Calculated properties

CdGeO4Zn (No. 74) was studied in MACE-MPA-0 (machine-learned potential), where its minimum optical phonon frequency ω_min at the Γ point (imaginary modes negative) equals 61.71 1/cm.
CoNi2B3 (Amm2) was studied in DFT (PBEsol), where its E_form equals -0.36 eV/atom.
Fe2NiPt (No. 47) was studied in DFT (LDA), where its magnetization M equals 1.51 Bohr magnetons per atom.
ZrTiO4 (Cmmm) (+1.6% biaxial strain in the (100) plane, other dimensions held) was studied in DFT (PBEsol), where its total energy per atom referenced to zero strain equals 9.530 meV per atom and its mean in-plane stress (negative in compression) equals 8.437 GPa.
Na2Si2O5 (disodium disilicate) (No. 37) was studied in HSE06@PBE, where its computed smallest valence-to-conduction band gap at the same k-point equals 6.188 eV.
Na2O (disodium oxide) (No. 224) was studied in PBE+U, where its minimum optical phonon frequency ω_min at the Γ point (imaginary modes negative) equals 18.46 1/cm.
Within DFT (PBE), Ta3VO10 (Pm) (+0.8% biaxial strain in the (001) plane) is found to have a V/N of 13.9 Å³ per atom.
alpha-titanium (No. 194) was studied in DFT (LDA), where its V/N equals 16.2 Å³ per atom. Experiment gives it a volume of 17.66 Å³/atom (diffraction).
Within PET-OMat-S (machine-learned potential), C2GaV (No. 160) is found to have an arithmetic mean of the Voigt and Reuss shear moduli of 49.45 GPa, a VRH Young's modulus of 134.1 GPa, a single-crystal elastic constant C11 of 252.3 GPa, a single-crystal elastic constant C12 of 131.7 GPa, a single-crystal elastic constant C13 of 102.4 GPa and a single-crystal elastic constant C33 of 225.2 GPa.
Within DFT (PBEsol), Ni3PdSi4 (No. 6) ([010] axis strained uniaxially by +2.4%) is found to have a cell parameter a of 5.165 Å, a b-axis lattice constant of 3.475 Å, a cell parameter along the c axis of 5.608 Å, a D_calc of 6.515 g/cm³, an average nearest-neighbor distance ⟨dNN⟩ of 2.299 Å and a shortest Si–neighbor distance in the first coordination shell of 2.237 Å.
Within rVV10, OPb4SSeTe (No. 6) (remark: doubtful) is found to have an average electron effective mass of 0.40 mₑ.
Within DFT (r2SCAN), MnB2 (P6/mmm) (on the lattice of TiB2) (remark: doubtful) is found to have a minimum optical phonon frequency ω_min at the Γ point (imaginary modes negative) of 300.1 1/cm.
Within HSE06@PBE, BGaN2 (No. 160) (at p = 20 GPa) is found to have a computed energy gap of 4.10 eV.
Within DFT (PBE), CN2TaW2 (No. 38) is found to have a near-Fermi-level density of states (DOS, window half-width ≈ 0.2 eV) of 0.337 states/eV per atom.
CaPb2Sb2 (No. 164) was studied in LAK (remark: doubtful: so small a gap may close between the k-points), where its computed energy gap equals 0.06 eV.
Within DFT (PBE), Cu (copper) is found to have a V/N of 11.9 Å³ per atom. In experiments on it, the volume is 11.81 Å³/atom (diffraction).